DFT results

Crystal & Symmetry & Case & Theory & Remark & Highest-frequency Γ mode without LO–TO splitting [cm^-1] & experimental value \\
\hline
ordered AlP$_{0.5}$As$_{0.5}$ & #31 & - & PBEsol & without LO-TO splitting & 418 & - \\
cubic lithium sulfide & - & -2% (001) biaxial strain & AM05 & without LO-TO splitting & 400 & unstrained Li2S (Fm-3m): highest zone-centre phonon = 373 cm⁻¹ (powder, Raman spectroscopy) \\
γ-MoC & P-6m2 & +2.25% shear strain between [1-100] and [11-20] & PBE & without LO-TO splitting & 593 & - \\
trigonal tellurium & #152 & -1.5% strain applied along the [11$\bar{2}$0] axis & MACE-MPA-0+D3(BJ) (machine-learned potential) & doubtful: it relaxed to a cell whose proportions differ from the given one's by over 8%; without LO-TO splitting & 97 & unstrained Te (trigonal, P3121): highest zone-centre phonon = 140 cm⁻¹ (300 K, Raman scattering) \\
VC$_{2}$ & #191 & fixed VB$_{2}$ cell & MACE-MPA-0 (machine-learned potential) & without LO-TO splitting & 271 & - \\
Ti$_{2}$N$_{2}$ClBr & #25 & - & LDA & without LO-TO splitting & 677 & - \\
ordered Sc$_{0.5}$In$_{0.5}$N & #166 & - & PBEsol & without LO-TO splitting & 580 & - \\
Sn$_{2}$HgSeTe$_{2}$ & #156 & - & PET-OMat-S (machine-learned potential) & without LO-TO splitting & 119 & - \\